Calculated properties

Q: What does r2SCAN give for the hafnium zirconium tungsten carbide Hf2ZrWC4 in C2/m, monoclinic?
A: The cell length a is 10.73 Å, the lattice constant b is 3.230 Å, the c-axis length is 5.590 Å, the calculated density is 11.84 g/cm^3, the ⟨dNN⟩ is 2.250 Å and the interaxial angle β in the conventional cell is 100.1 degrees.

Task: estimate the r2SCAN result for KF in Fm-3m (at 4 GPa).
Answer: cell length a 5.161 Å, calculated density 2.807 g/cm^3, ⟨dNN⟩ 2.581 Å, d_min(F–first shell) 2.581 Å, largest F–ligand distance in the first coordination shell 2.581 Å and relative volume change -8.495 %
In the lab, KF (Fm-3m) at ambient pressure shows a = 5.34 Å (298 K) and a density of 2.5 g/cm³ (specific gravity).